First-principles data

formula, space group, functional, volume [Å³ per atom], measured
Ge4SSe2Te, P2/m, LDA, 21.6, -
NaScO2, R-3m, B3LYP, 14.3, volume 11.77 Å³/atom (diffraction)